Calculated properties

[r2SCAN] NbVO5 (Pnma): formation energy = -2.61 eV/atom
[RPBE] (100)-oriented Nd2Rh2Al surface (C2/c) (remark: on (100), next to Al, Nd and Rh): RPBE energy barrier for dissociative chemisorption of N2(g) = 0.12 eV, ΔE‡(N2* dissociation, RPBE) = 0.48 eV
[r2SCAN] LiCa3GaAs2S2 (P2/m), neutral sulfur vacancy defect, under sulfur-rich conditions: E_form = 5.32 eV
[r²SCANh] Mg2TiO3 (P-6m2): calculated energy gap = 1.89 eV
[r2SCAN] Mo2SiSe2S4 (P21/c): shear modulus of elasticity = 15 GPa, Young's modulus (Y) = 37 GPa
[r2SCAN] (211)-oriented YB6 surface (Pm-3m): specific surface energy = 1.85 J/m2
[r²SCAN+rVV10] RbAuCl4 (C2/c): atomic volume = 28.1 Å^3/atom [experiment: volume 29.33 Å³/atom (diffraction)]
[r²SCAN+U+rVV10] PdV2F12 (P-1): formation energy = -2.52 eV/atom